{"compound": "BaV2O5", "space_group": "C2", "method": "PBE+U", "maximum local spin moment [μ_B]": 1.010}
{"compound": "MoWSb2", "space_group": "P-3m1", "method": "GGA-PBEsol", "maximum local spin moment [μ_B]": 0.002}
{"compound": "β-iron phosphate", "method": "GGA-PBEsol", "remark": "not the ground state", "maximum local spin moment [μ_B]": 3.955, "energy relative to the P3121 phase [meV per atom]": 11.93, "experiment": "FePO4 (Pnma): ordered moment 4.15 μB (for Fe, at 2 K, by neutron diffraction, on a powder)"}
{"compound": "Mn₂AsPS₆", "system": "2D sheet", "method": "GGA-PBEsol", "maximum local spin moment [μ_B]": 1.975}
{"compound": "Ag₁₀CoPb₃O₁₂", "space_group": "C2, monoclinic", "method": "r²SCAN", "maximum local spin moment [μ_B]": 2.910}
{"compound": "BaMn6CoO12", "space_group": "R-3", "method": "PBE+U", "maximum local spin moment [μ_B]": 3.970}
{"compound": "manganese telluride", "space_group": "R3̄m, rhombohedral", "method": "PBEsol+U", "maximum local spin moment [μ_B]": 4.496, "experiment": "MnTe (NiAs type, P63/mmc): ordered moment 5 μB (for Mn)"}
{"compound": "MgMnSeTe", "space_group": "Pm, monoclinic", "system": "-1% uniaxial deformation along [001]", "method": "GGA-PBE", "maximum local spin moment [μ_B]": 4.611}
{"compound": "Mg3NiSi4O12", "space_group": "C2", "method": "PBE+U", "maximum local spin moment [μ_B]": 1.810}
{"compound": "BaFe₂P₂Br₂", "space_group": "C2/m, monoclinic", "method": "r²SCAN", "maximum local spin moment [μ_B]": 2.093}
{"compound": "Li₃Fe₃TeO₈", "space_group": "R3̄m, rhombohedral", "system": "-0.8% uniaxial deformation along [0001]", "method": "GGA-PBEsol", "maximum local spin moment [μ_B]": 3.743, "strain energy per atom [meV per atom]": 0.371, "uniaxial tensile stress (negative in compression) [GPa]": -1.029}
{"compound": "MnNiF₄", "space_group": "Cmmm, orthorhombic", "system": "-1.6% uniaxial deformation along [100]", "method": "GGA-PBEsol", "maximum local spin moment [μ_B]": 4.324, "strain energy per atom [meV per atom]": 1.808, "uniaxial tensile stress (negative in compression) [GPa]": -2.568}